| compound | space group | system | method | remark | ΔEf [eV/atom] | measured |
|---|---|---|---|---|---|---|
| AsSbSTe2 | R3m, rhombohedral | - | PBE+D3(BJ) | - | -0.14 | - |
| TaTiZrN3 | P3m1, trigonal | - | DFT-PBE | - | -1.45 | - |
| Bi2AuAgBa2 | P-6m2, hexagonal | - | DFT (LDA) | - | -0.76 | - |
| Nb3N5 | Cmcm, orthorhombic | - | SevenNet-l3i5 (machine-learned potential) | - | -0.81 | - |
| ordered Ba0.5Sr0.5ZrO3 | Pmm2, orthorhombic | - | SevenNet-l3i5 (machine-learned potential) | - | -3.21 | - |
| FeCoNi2 | Pmm2 | - | DFT-PBE | - | -0.07 | - |
| HfTi3Si8 | Amm2 | - | DFT-PBE | - | -0.55 | - |
| ordered ZnS0.5Se0.5 | Pmc21, orthorhombic | - | DFT-PBEsol | - | -0.73 | - |
| ordered ZrSi1.5Ge1.5C | R3m, rhombohedral | - | DFT-r2SCAN | - | 0.17 | - |
| Ti2CN | C2/m, monoclinic | C2/m order | PET-OMat-S (machine-learned potential) | - | -1.37 | - |
| MgZn2O3 | Cmc21 | - | DFT (LDA) | doubtful: it includes the strain energy of another functional's geometry | -2.08 | - |
| BiSbSe3 | Cm, monoclinic | - | r²SCAN+D3(BJ) | - | -0.36 | - |
| MnCo2Fe3 | P-3m1, trigonal | - | DFT-PBE | - | 0.03 | - |
| ordered PdVGe0.5Si1.5 | Pm, monoclinic | - | PET-OMat-S (machine-learned potential) | - | -0.34 | - |
| 1T-hafnium diselenide | P-3m1, trigonal | - | optB88-vdW | - | -1.42 | - |
| ordered In0.5Al1.5O3 | Cm, monoclinic | - | TPSS | doubtful: it includes the strain energy of another functional's geometry | -2.68 | - |
| Al2NP | P-4m2, tetragonal | - | DFT-PBEsol | - | -0.73 | - |
| GeTaVS6 | - | nanosheet | DFT-PBEsol | doubtful: it includes the strain energy of another functional's geometry | -0.69 | - |
| Ga2Zn2Se5 | P-3m1, trigonal | - | PBE+D3 | doubtful: it includes the strain energy of another functional's geometry | -0.47 | - |
| Cd2ZnSe3 | I-4m2 | - | MS2 | - | -0.59 | - |
| ordered Si0.5Ge0.5 | I-4m2, tetragonal | - | DFT-r2SCAN | - | 0.45 | - |
| MnV3Zr2 | R-3m, rhombohedral | - | WC | - | -0.12 | - |
| B2 AgSc | Pm-3m, cubic | - | PET-MAD-S 1.6 (machine-learned potential) | - | -0.27 | formation enthalpy = -52.5 kJ/mol |
| ordered MgS0.5Se0.5 | P3m1, trigonal | - | PET-OMat-S (machine-learned potential) | - | -1.33 | - |
| Zn8S5Se3 | P3m1 | - | PET-MAD-S 1.6 (machine-learned potential) | - | -0.95 | - |
| Si6C5Ge | Pmm2, orthorhombic | - | optB86b-vdW | doubtful: it includes the strain energy of another functional's geometry | -0.03 | - |
| Sn2GaCuO6 | R3, rhombohedral | - | DFT-r2SCAN | doubtful: it includes the strain energy of another functional's geometry | -1.62 | - |
| MnNb | R-3m, rhombohedral | - | revPBE | doubtful: it includes the strain energy of another functional's geometry | 0.29 | - |
| SnSiO3 | P2/c, monoclinic | - | r²SCAN+rVV10 | - | -2.34 | - |
| ordered Al0.5Ga0.5N | P-6m2, hexagonal | - | PET-MAD-S 1.6 (machine-learned potential) | doubtful: it includes the strain energy of another functional's geometry | -0.64 | - |
| GeO (germanium monoxide) | Cmce, orthorhombic | - | rev-vdW-DF2 | - | -1.16 | GeO (phase not stated): formation enthalpy = -262 kJ/mol, or -1.36 eV/atom (298 K) |
| PdCo7Fe2 | P3m1, trigonal | - | DFT-PBE | - | 0.08 | - |